DFT results

Compound  Space group  System  Method  Remark  Computed smallest direct gap [eV]  observed
TlAlSe2  I4/mcm  -  LDA (VWN)  -  0.210  -
rhombohedral PbSiP2  R3m  ε_biax = +1.6% in the (0001) plane, all other strains zero  optB88-vdW  -  0.464  -
monoclinic Ga2Al2PAs3  Cm  -  PBE+D4  -  1.031  -
orthorhombic AlB3N3P  Pmm2  pressurized to 1.5 GPa  r²SCAN  -  1.756  -
trigonal Cu2InAlSe4  P-3m1  -  r2SCANh  -  1.728  -
InAlO3  -  nanosheet, using the GaAlO3 cell parameters  LAK  -  2.071  -
γ-TeO2  -  -  HSE06@PBE  -  4.370  TeO2 (alpha-TeO2 (paratellurite), P41212): smallest direct gap 3.79 eV (powder, diffuse reflectance spectroscopy)
orthorhombic Ge2CO6  C222  -  HSE06@PBE  -  5.491  -
rhombohedral LaAl2GaO6  R3  using the InAl2GaO6 cell parameters  HSE  -  6.165  -
monoclinic SnGe2SiO8  P2/m  -  GGA-PBEsol  -  1.719  -
orthorhombic TiSO5  Pnma  -  PBEsol0  -  4.358  -
trigonal HfSiC2  P3m1  -  rSCAN  -  1.534  -
GaP  R-3m  +0.75% biaxial strain in the (0001) plane  GGA-PBEsol  -  1.058  unstrained GaP (zincblende, F-43m): smallest direct gap 2.78 eV (300 K, at zone centre)
MoSSe  P-3m1  +4.5% uniaxial strain along [0001]  GW (G0W0 from LDA)  doubtful  2.107  -
Sn6O5Se  Amm2  -  HSE06@PBE  -  1.389  -
rhombohedral ZrGe2N4  R3m  uniaxial ε_[0001] = +3%, ε⊥ = 0  HSE  -  1.775  -
orthorhombic Ca2ZnO3  Immm  +3.6% biaxial strain parallel to (001)  HSE06@PBE  -  3.817  -
monoclinic GeSi2  Cm  -  GGA-PBE  -  1.003  -
tetragonal SnWO5  I4mm  -  GGA-PBE  -  1.923  -
monoclinic BiSbSeTe2  Cm  +1.5% biaxial strain parallel to (001)  PBE+D3  -  0.305  -
tetragonal GeSiO4  I41md  using the SnSiO4 cell parameters  optB88-vdW  -  0.864  -
h-WO3  P6/mmm  uniaxial strain ∥ [1-100]: +3%  RPBE  -  1.153  unstrained WO3 (P21/c): smallest direct gap 3.5 eV (direct optical gap, photoelectrochemical)
MgCdSTe  P3m1  -  PW91  -  0.639  -
tetragonal MgLa2O4  I4/mmm  -  PBE+rVV10L  -  2.569  -